First-principles data

Within r²SCAN, Pt3RhMg4 (P4/mmm) is found to have a volume of 15.2 Å³ per atom. Within r²SCAN+U+rVV10, V3SI7 (Cm) is found to have a volume of 31.9 Å³ per atom. CuS2Cl (P21/c) was studied in r²SCAN+rVV10, where its volume equals 21.4 Å³ per atom. C3H5Cl3MnN2 (C2/c) was studied in r²SCAN+rVV10, where its volume equals 13.0 Å³ per atom. Measurements on it find a volume of 13.42 Å³/atom (100 K, diffraction). LiCmW2O8 (P-1) was studied in r²SCAN, where its volume equals 12.8 Å³ per atom. Within r²SCAN+rVV10, ordered Cs0.5Rb0.5PbBi (Imm2) is found to have a volume of 40.4 Å³ per atom. Ga3AuMg4 (P4/mmm) was studied in r²SCAN, where its volume equals 18.2 Å³ per atom. Within r²SCAN+rVV10, HgAgI (Pm) is found to have a volume of 29.8 Å³ per atom. CaIrPtAl2 (P4/nmm) was studied in r²SCAN, where its volume equals 18.4 Å³ per atom. LaPd2Ag (Pmmn) was studied in r²SCAN, where its volume equals 20.5 Å³ per atom. Within r²SCAN, Zn4RhNi2 (I4/mmm) is found to have a volume of 13.6 Å³ per atom. ZnLa4GeO (Cmcm) was studied in r²SCAN, where its volume equals 27.2 Å³ per atom. Within r²SCAN, Pu2Br2F3 (C2/m) is found to have a volume of 20.0 Å³ per atom. Within r²SCAN, ordered La3Sn0.5Ge0.5 (P4/mmm) is found to have a volume of 30.6 Å³ per atom. In3IrBa (Pnma) was studied in r²SCAN, where its volume equals 25.9 Å³ per atom. MnGeO4 (I41md) was studied in r²SCAN+U, where its volume equals 9.3 Å³ per atom. Al2Mo3V3 (R32) was studied in r²SCAN, where its volume equals 14.4 Å³ per atom. ordered Rb0.5Li0.5GaBr4 (R-3) was studied in r²SCAN+rVV10, where its volume equals 29.8 Å³ per atom. Within r²SCAN, Pt4NiFe4 (I4/mmm) is found to have a volume of 13.6 Å³ per atom. Pd8Mn2S (P4/mmm) was studied in r²SCAN, where its volume equals 15.0 Å³ per atom. Within r²SCAN+rVV10, C7H6BNO2 (P21/c) is found to have a volume of 9.6 Å³ per atom. I-AuBr (I41/amd) was studied in r²SCAN+rVV10, where its volume equals 27.6 Å³ per atom. Measurements on AuBr (I41/amd) find a volume of 27.85 Å³/atom (diffraction). Within r²SCAN+rVV10, Cs3Na2I5 (Immm) is found to have a volume of 43.4 Å³ per atom. Within r²SCAN, IrCo4 (Imma) is found to have a volume of 11.7 Å³ per atom.